Calculated properties

Task: estimate the DFT-r2SCAN result for B2GaO12P3 (C2, #5).
Answer: net magnetization 0.00 μB per atom

Q: What does r2SCAN+U, averaged at 300 K give for MnNiO6Tl2 (R3, #146)?
A: The avg. m_h* is 3.66 mₑ.

Q: What does G0W0 from r2SCAN give for hexagonal molybdenum(IV) telluride (start: r²SCAN)?
A: The smallest direct quasiparticle gap from G0W0 on top of r2SCAN is 1.30 eV and the difference between the direct and fundamental band gaps (G0W0 from r2SCAN) is 0.22 eV.
In the lab, MoTe2 (P63/mmc) shows a smallest direct gap of 1.06 eV (spectroscopic ellipsometry).

Q: What does r2SCAN+rVV10 give for Rb2Hg3Sn2F12 (C2/m)?
A: The E_f is -2.46 eV per atom.

Q: What does DFT-PBEsol give for TaPt (P4/mmm)?
A: The electron-phonon resistivity at 300 K is 10.1 μΩ-cm.

Q: What does r2SCAN with independent particles and HSE06's gap give for LiNb3O20Ti6 (Cmm2, #35)?
A: The independent-particle electronic dielectric constant is 5.66, the Abbe's number is 17.4, the variation of the optical absorption onset with polarisation is 0.11 eV and the absorption coefficient at 589 nm is 0.00 per μm.

Task: estimate the the Bethe-Salpeter equation (on r2SCAN's bands) result for Cs3PdF5 (P4/mbm).
Answer: singlet–triplet exchange splitting of the lowest exciton 572.5 meV, BSE-calculated electron–hole binding energy of the lowest-lying spin-singlet exciton 4.539 eV and energy of the first non-dark singlet exciton relative to the lowest singlet 3477 meV

Q: What does DFT-HSE06 give for carbon dioxide (CO2) (Pa-3, #205)?
A: The calculated E_g (direct) is 8.63 eV.

Task: estimate the DFT-r2SCAN result for BCeGa2Ru2 (P4/mmm, #123) (remark: the magnetic order is undecided).
Answer: largest site-resolved magnetic moment 0.88 μ_B, spontaneous magnetization 0.00 T, magnitude of the spin polarisation P at the Fermi energy 0.0 % and magnetic energy difference ΔE = E_other − E_FM (lowest-energy other order) -4 meV per magnetic atom

Task: estimate the r2SCAN+rVV10 result for O4SeTe (P21, #4).
Answer: calculated density 5.30 g/cc, formation energy with respect to competing phases 29 meV/atom and cohesive energy 3.69 eV per atom
Experimentally, O4SeTe (Cc) has a density of 4.927 g/cm³ (X-ray diffraction).

Task: estimate the DFT-PBEsol result for Ga2S3 (Imm2).
Answer: electronic dielectric constant 6.30, frequency of the lowest-lying optic mode at the zone centre 77 cm-1, maximum zone-center phonon frequency with LO-TO splitting 427 cm-1 and total hyperbolic bandwidth 137 cm-1
Experiment gives Ga2S3 (γ, F-43m) an electronic permittivity of 5.8 (298 K, infrared reflectivity).

Task: estimate the r2SCAN+U result for Co3CuO4 (Cmce, #64).
Answer: spontaneous magnetization 0.00 T and magnetic energy difference ΔE = E_other − E_FM (lowest-energy other order) -54.6 meV per magnetic atom

Task: estimate the r2SCAN+rVV10 result for BaBrHS (P63mc, #186).
Answer: calculated density 3.59 g/cc, formation energy with respect to competing phases 37 meV/atom and cohesive energy 3.90 eV per atom

Task: estimate the DFT-r2SCAN result for PtSbZn (F-43m, #216).
Answer: E_f -0.47 eV per atom

Task: estimate the r2SCAN+rVV10, averaged at 300 K result for SrCd2As2 (P-3m1).
Answer: avg. m_h* 0.36 mₑ

Q: What does DFT-r2SCAN give for GeHfPt (Pnma, #62)?
A: The plasmonic FOM (−Re ε/Im ε) at 633 nm is 0.00, the reflectivity at 633 nm is 53 %, the light transmittance τ_v of a layer of thickness 10 nm under daylight illumination is 21 % and the reflectance difference between polarizations at 633 nm is 8 points.

Q: What does r2SCAN+rVV10 give for AgMgScI6 (R3)?
A: The minimum directional electron effective mass is 1.47 mₑ, the electron DOS mass is 8.39 mₑ, the vertical energy gap from the conduction band edge to the next band up is 0.24 eV, the smallest vertical gap to the next band up among states near the conduction band edge is 0.07 eV, the smallest principal effective mass of holes is 2.56 mₑ and the effective hole mass m_h* along the direction of largest mass is 4.73 mₑ.

Q: What does r2SCAN+rVV10 give for Li5N3Ni3 (P-62m, #189)?
A: The calculated density is 3.40 g/cc, the formation energy with respect to competing phases is -35 meV/atom, the cohesive energy is 3.79 eV per atom and the total DOS at the Fermi energy is 0.30 per eV per atom.

Task: estimate the DFT-r2SCAN result for β-Ca2SiO4 (P21/c).
Answer: cell volume per atom 12.3 Å³ per atom
In experiments on it, the volume is 12.37 Å³/atom (diffraction).

Q: What does r2SCAN, from the optical spectrum give for SrMg3P (Pm-3m)?
A: The Drude plasma frequency is 3.66 eV.

Q: What does a learned potential, on a structure that the potential relaxed and DFT didn't give for KB2F7 (C2/c)?
A: The MLIP-relaxed volume (no DFT relaxation) is 13.50 Å³ per atom, the E_f (MLIP energy and geometry, not DFT-relaxed) is -3.161 eV per atom and the ML-potential decomposition energy (negative if stable, structure relaxed by the potential and not by DFT) is 21 meV/atom.

Q: What does DFT-r2SCAN give for RbS2Y (R-3m, #166)?
A: The static relative permittivity is 10.9.

Q: What does r2SCAN+rVV10 give for LiLu2Te3 (Immm)?
A: The cell volume per atom is 26.8 Å³ per atom.

Task: estimate the isotropic Eliashberg theory in PBEsol result for LaThBeSi3 (Pmm2).
Answer: superconducting transition temperature from isotropic Eliashberg theory 0.0 K